DFT results

| Crystal | Space group | System | experiment | Method | Remark | Result |
|---|---|---|---|---|---|---|
| Ti3SiC | Cmcm | - | - | GGA-PBEsol | - | mean atomic volume 13.2 Å³ per atom |
| calcite-type FeBO3 | R-3c | +2% uniaxial strain along [0001] | unstrained FeBO3 (R-3c): ordered moment = 4.7 μB (for Fe, 77 K) | r2SCAN meta-GGA | - | orientationally averaged effective hole mass (harmonic average) 1.032 mₑ; largest atomic spin magnetic moment 4.112 μB; total energy per atom referenced to zero strain 2.024 meV/atom; σ (uniaxial, tension positive) 3.980 GPa |
| CoOsCaC2 | I-4m2, tetragonal | - | - | r2SCAN meta-GGA | - | B0 131 GPa |
| Ni4Co2Fe3Mn3 | P2/m, monoclinic | - | - | GGA-PBEsol | - | density 8.384 g cm⁻³; mean nearest-neighbour (NN) spacing 2.426 Å; lattice parameter along the a axis 6.633 Å; unit-cell edge length b 2.729 Å; cell parameter along the c axis 8.191 Å; lattice angle β of the conventional cell 113.8 degrees |
| C5H6N2O5 | P-1 | at 1 GPa | C5H6N2O5 (P-1) at ambient pressure: volume = 9.51 Å³/atom (298 K, diffraction) | HSE06+D3(BJ) | - | mean atomic volume 8.8 Å³ per atom |
| Al4N2PAs | Pmm2 | - | - | rev-vdW-DF2 | - | enthalpy of formation -0.33 eV atom⁻¹ |
| AlNiTcTi | F-43m, cubic | constrained to the TiTcPtAl lattice | - | PET-OMat-S (machine-learned potential) | - | longitudinal wave velocity of the polycrystalline aggregate 5.841 km s⁻¹; vt (polycrystal) 3.272 km s⁻¹; θD^el 443.4 K |
| TlKO | C2/m, monoclinic | ε_[100] = -0.8%, uniaxial | - | HSE06 hybrid DFT | - | calculated VBM–CBM gap 1.86 eV |
| AuBa2N | Cmcm, orthorhombic | +2% (001) biaxial strain | - | GGA-PBEsol | - | total energy per atom referenced to zero strain 3.643 meV/atom; mean biaxial stress (tension positive) 1.281 GPa |
| ScNiBi2 | P4/nmm | - | - | r2SCAN meta-GGA | - | electronic density of states near the Fermi level (within about 0.2 eV) 0.587 states/eV per atom |
| AlGa2As3 | C222, orthorhombic | - | - | r2SCAN meta-GGA | - | orientationally averaged effective hole mass (harmonic average) 0.171 mₑ; Voigt–Reuss–Hill shear modulus 46.75 GPa; polycrystalline Young's modulus (Hill) 115.8 GPa; νH 0.238; HV (empirical estimate) 7.059 GPa |
| ZrTaSnSe6 | Cm | - | - | r2SCAN+rVV10 | - | electronic density of states near the Fermi level (within about 0.2 eV) 0.238 states/eV per atom; Voigt–Reuss–Hill shear modulus 22.71 GPa; polycrystalline Young's modulus (Hill) 55.85 GPa; νH 0.230 |
| wurtzite LiBr | - | at 4.5 GPa | LiBr (Fm-3m) at ambient pressure: volume = 20.81 Å³/atom (diffraction) | PET-OMat-S (machine-learned potential) | - | mean atomic volume 21.7 Å³ per atom |
| wurtzite-derived Zn2PN3 | - | ε_[100] = -2.4%, uniaxial | - | HSE06 hybrid DFT | - | longest P bond length in the first coordination shell 1.713 Å; ⟨ε⊥⟩ 0.599 % |
| Pd4TaW | P4/mmm, tetragonal | - | - | SCAN | - | electronic density of states near the Fermi level (within about 0.2 eV) 0.702 states/eV per atom |
| Sn2K2O5 | C2/m, monoclinic | - | - | TPSS | - | electron band mass 0.35 mₑ |
| AlMo2N | P6_3/mmc, hexagonal | - | - | r2SCAN+rVV10 | - | electronic density of states near the Fermi level (within about 0.2 eV) 0.652 states/eV per atom |
| K2GeCl6 | I4/m, tetragonal | - | - | PBEsol+D3 | doubtful | enthalpy of formation -1.70 eV atom⁻¹ |
| Al5S6 | C2/m, monoclinic | constrained to the Sc5S6 lattice | - | OFR2 | - | electronic density of states near the Fermi level (within about 0.4 eV) 0.232 states/eV per atom |
| HfCrN | P4/nmm | - | - | r2SCAN+rVV10 | - | mean atomic volume 11.7 Å³ per atom |
| WNbCN | P4/mmm | - | - | r2SCAN meta-GGA | - | calculated VBM–CBM gap 0.00 eV |
| InNF | C2/m, monoclinic | - | - | DFT-LDA | - | mean atomic volume 18.1 Å³ per atom |
| CaMn2Sb2 | P-3m1 | - | - | r2SCAN meta-GGA | not the ground state | magnetic moment per atom 1.71 Bohr magnetons per atom |
| YAsO4 | P2_1/c, monoclinic | - | YAsO4 (I41/amd): volume = 12.40 Å³/atom (diffraction) | rSCAN | - | mean atomic volume 10.9 Å³ per atom |